Re3SSe5 in Cm was studied in r2SCAN+rVV10, where its near-Fermi-level density of states (DOS, window half-width ≈ 0.2 eV) equals 0.463 states/eV per atom.

Within SG4, tetragonal BaLaN in P4/nmm is found to have an E<sub>form</sub> of -0.75 eV/atom.

Re3S5Se in P3m1 was studied in r2SCAN+D3(BJ) (remark: doubtful), where its E<sub>form</sub> equals -0.35 eV/atom.

In experiments on NbO2 (P42/mnm), a = 4.84, c = 2.99 Å (rutile type, powder) and the density is 5.9 g/cm³ (rutile type). Within r2SCAN meta-GGA, rutile niobium dioxide is found to have a lattice parameter a of 4.942 angstrom, a lattice parameter c of 2.891 angstrom, a crystallographic density D<sub>x</sub> of 5.874 g/cc and an average distance from each atom to its closest neighbor of 2.005 angstrom.

Within DFT-LDA, C5H5NO3S in P21/c (at 4 GPa) (remark: doubtful) is found to have a directionally averaged hole effective mass (harmonic mean) of 6.316 m₀.

2H-YCuO<sub>2</sub> in P6<sub>3</sub>/mmc (-4.5% biaxial strain parallel to (0001), zero out-of-plane strain) was studied in mBJ, where its electron effective mass m* equals 0.85 m₀.

AgTaO3 in Pm-3m (on the lattice of KTaO3) was studied in r2SCAN meta-GGA, where its incompressibility equals 203 GPa.

rhombohedral Ti<sub>5</sub>V<sub>2</sub> in R-3m was studied in PET-OMat-S (machine-learned potential), where its single-crystal elastic constant C44 equals 36.38 GPa, its Poisson's ratio (Voigt–Reuss–Hill average) equals 0.395, its v<sub>L</sub> (polycrystal) equals 5.361 km s⁻¹, its aggregate shear-wave velocity V<sub>S</sub> equals 2.234 km s⁻¹ and its Debye temperature (elastic) equals 297.1 K.

Within HSE06 hybrid DFT, NiTiO3 in R32 (R32 order with 88% unlike pairs) (remark: not the ground state) is found to have a calculated electronic band gap of 2.99 eV.

Within MS2, tetragonal NbTaGe in I4/mmm is found to have a near-Fermi-level density of states (DOS, window half-width ≈ 0.2 eV) of 0.544 states/eV per atom.

Within r2SCAN meta-GGA, AlB2-type BaGa<sub>2</sub> is found to have a V/N of 28.9 Å³/atom.

Within r2SCAN+rVV10, trigonal Ge<sub>2</sub>Bi<sub>2</sub>S<sub>5</sub> in P-3m1 (ordered P-3m1 structure with 29% unlike-atom pairs) is found to have a lattice parameter a of 3.924 angstrom, a lattice parameter c of 15.64 angstrom, a crystallographic density D<sub>x</sub> of 5.761 g/cc and an average distance from each atom to its closest neighbor of 2.712 angstrom.

orthorhombic Ge<sub>2</sub>SnC<sub>2</sub> in Ima2 was studied in r2SCAN meta-GGA, where its near-Fermi-level density of states (DOS, window half-width ≈ 0.2 eV) equals 0.354 states/eV per atom.

Ru6Pd5Ni in Immm was studied in PET-OMat-S (machine-learned potential), where its lowest optical phonon frequency at Γ (imaginary shown as negative) equals 79.98 cm^-1.

Within OFR2, NbRh8 in I4/mmm is found to have a V/N of 13.9 Å³/atom.

Within r2SCAN meta-GGA, orthorhombic Ti<sub>3</sub>Co<sub>2</sub>Si<sub>3</sub> in Cmcm is found to have a V/N of 13.4 Å³/atom.

Within mBEEF, trigonal CsGeBiCl<sub>6</sub> in P312 is found to have a V/N of 36.3 Å³/atom.

tetragonal CaPdCl<sub>4</sub> in I4/mcm was studied in optPBE-vdW, where its E<sub>form</sub> equals -1.62 eV/atom.

Within PET-MAD-S 1.6 (machine-learned potential), SrGeF in R-3m is found to have a V/N of 20.8 Å³/atom.

monoclinic Pb<sub>7</sub>S<sub>5</sub>Se<sub>2</sub> in C2/m was studied in HSE03+SOC, where its calculated electronic band gap equals 0.20 eV.

trigonal CdZnSe<sub>2</sub> in P3m1 was studied in r2SCAN meta-GGA, where its crystallographic density D<sub>x</sub> equals 5.401 g/cc, its average distance from each atom to its closest neighbor equals 2.516 angstrom, its lattice parameter a equals 4.158 angstrom, its lattice parameter c equals 27.58 angstrom and its average nearest-neighbor distance at the 4-coordinate Se site equals 2.562 angstrom.

Measurements on Co2B (I4/mcm) find a volume of 8.85 Å³/atom (diffraction). Within MS-B86bl, tetragonal dicobalt boride in I4/mcm is found to have a V/N of 8.6 Å³/atom.

Within PET-MAD-S 1.6 (machine-learned potential), Ti2TaCu6 in P6/mmm is found to have a lowest optical phonon frequency at Γ (imaginary shown as negative) of 41.33 cm^-1.

YTaN2O in P4mm was studied in HSE06 hybrid DFT, where its lattice parameter a equals 3.894 angstrom, its lattice parameter c equals 4.618 angstrom, its crystallographic density D<sub>x</sub> equals 7.444 g/cc, its average distance from each atom to its closest neighbor equals 2.008 angstrom, its minimum first-shell distance around O equals 1.855 angstrom and its maximum first-shell O–neighbour separation r<sub>max</sub> equals 1.855 angstrom.